Simulation summary

TlY3Se5 (No. 11) by r2SCAN+rVV10 -> volume per atom 30 Å3/atom
Hf2MnOs (No. 225) by r2SCAN -> volume per atom 16 Å3/atom
KAtF4 (No. 140) by PBE0 -> volume per atom 20 Å3/atom
CaTe2 (No. 58) by PBE -> volume per atom 38 Å3/atom
MnGaCrO5 (No. 9) by r2SCAN+U -> volume per atom 10 Å3/atom
ZrAl3C3 (No. 160) by r2SCAN -> volume per atom 12 Å3/atom
MnCrF6 (No. 14) by r2SCAN+U -> volume per atom 12 Å3/atom
kesterite Cu2ZnGeS4 (I-4) by PBE -> volume per atom 19 Å3/atom
WMoI2Br4 (C2) by r2SCAN+U -> volume per atom 36 Å3/atom
BaYCuS3 (No. 63) by r2SCAN -> volume per atom 23 Å3/atom
YInF6 (No. 148) by r2SCAN -> volume per atom 18 Å3/atom
LaMg2 (No. 194) by r2SCAN -> volume per atom 28 Å3/atom; vs observed: LaMg2 (Fd-3m): volume 28.14 Å³/atom (diffraction)